Computed values

Formula	Space group	Case	Theory	Remark	Result	lab value
InGa2BP4	R3m	-	AM05	-	calculated band-gap energy 0.34 eV	-
CsNaBi$_{3}$	#69	-	r2SCAN	-	formation energy -0.29 eV/atom	-
C$_{22}$H$_{18}$O$_{2}$	#2	-	rVV10	-	volume 9.0 Å³/atom	volume = 9.35 Å³/atom (100 K, diffraction)
Li$_{4}$Si$_{2}$S$_{5}$O	#8	-	r2SCAN	-	formation energy -1.34 eV/atom	-
Cd$_{6}$MgZnS$_{6}$Se$_{2}$	#42	+3.6% biaxial strain parallel to (010)	PET-MAD-S 1.6 (machine-learned potential)	-	total energy per atom referenced to zero strain 18.30 meV per atom; mean in-plane stress σ$_{∥}$ (positive = tensile) 3.252 GPa	-
MoAg$_{2}$	#63	-	N12	-	formation energy 0.58 eV/atom	-
PdS2	Pnnm	-	mBEEF	-	volume 17.9 Å³/atom	PdS2 (Pbca): volume = 18.99 Å³/atom (diffraction)
HfScIr$_{2}$	#131	-	r2SCAN	-	density 14.75 g/cc; mean nearest-neighbour distance 2.804 Å; unit-cell parameter a 6.464 Å; c lattice constant 6.549 Å	-
Ba$_{2}$SrCoSe$_{6}$	#225	-	PBEsol	-	electronic density of states near the Fermi level (within about 0.2 eV) 1.154 states/eV per atom; spin polarization near the Fermi level -30.13 %; largest on-site spin moment 0.372 μ_B	-
CBr$_{3}$F$_{3}$Ge	#12	P = 4 GPa	HSE06+D3	-	average electron effective mass 1.28 m₀	-
Ru$_{2}$Al$_{2}$Co	#160	lattice fixed to that of Ru$_{2}$Rh$_{2}$Co	PBEsol	-	calculated band-gap energy 0.00 eV	-
Rb$_{2}$Al$_{2}$Se$_{3}$S	#1	P = 4 GPa	AK13	-	calculated band-gap energy 4.72 eV	-
YRuPt	Imma	-	PET-OMat-S (machine-learned potential)	without LO-TO splitting	ω$_{max}$(Γ) 239 cm^-1	-
MgRh$_{6}$Ni	#12	-	LDA	-	magnetic moment 0.00 μB/atom	-
C$_{4}$H$_{10}$NO$_{5}$Re	#29	P = 1 GPa	HSEsol+SOC	doubtful	average electron effective mass 7.88 m₀	-
Rh$_{3}$Co$_{4}$Ni	#6	+6.75% [100]/[010] shear strain	r2SCAN	-	magnetic moment 1.37 μB/atom	-
W$_{3}$Co$_{2}$Al$_{3}$	#189	+2.4% biaxial strain parallel to (11$\bar{2}$0)	r2SCAN	-	volume 14.6 Å³/atom	-
Ca$_{3}$Mg$_{2}$Cu$_{2}$As$_{4}$	#164	-	r2SCAN	-	volume 21.3 Å³/atom	-
Hf$_{6}$RhIn$_{2}$	#189	-	PBEsol	-	electronic density of states near the Fermi level (within about 0.2 eV) 1.092 states/eV per atom	-
CBrN	#107	P = 4 GPa	optB86b-vdW	-	volume 19.5 Å³/atom	-
Ba$_{2}$Pd$_{4}$As$_{3}$Sb	#115	-	r2SCAN	-	unit-cell parameter a 4.589 Å; c lattice constant 10.43 Å; density 7.914 g/cc; mean nearest-neighbour distance 2.780 Å	-
Ge$_{2}$H$_{4}$O$_{2}$SSe	#7	P = 2 GPa	rVV10	-	average electron effective mass 0.66 m₀	-
TaS$_{2}$ (tantalum disulfide)	#166	-	LDA	-	electronic density of states near the Fermi level (within about 0.2 eV) 0.474 states/eV per atom; Fermi-surface average of v$_{F}$ 5.467 10⁵ m/s	-
RhGa$_{2}$Al$_{6}$	#189	-	r2SCAN	-	bulk modulus K 89 GPa	-